Simulation summary

compound	symmetry	functional	remark	magnetic moment [μB/atom]	lab value
Pt10FeNi	P2/m	PBEsol	not the ground state	0.40	-
KV2S2O	P4/mmm	LDA	-	0.00	-
Ti3Co3IrAl	C2221	LDA	doubtful: the smearing may have much effect on the result	0.19	-
RbCuInF6	P-31m	HSE06	doubtful: the run may have ended in a false, metastable or unconverged electronic or spin state	0.11	-
Co2PdPt4	I4mm	AM05	-	0.74	-
VRhCoPt	Pmmm	PBEsol	-	0.15	-
Sr3Cr2O8	R-3m	r2SCAN	-	0.15	Sr3Cr2O8 (monoclinic, orbitally ordered, C2/c): saturation moment per atom 0.1515 μB (single crystal, in a saturating field, 1.5 K, pulsed high-field magnetisation)
MnS2	P42/mnm	r2SCAN	-	0.00	-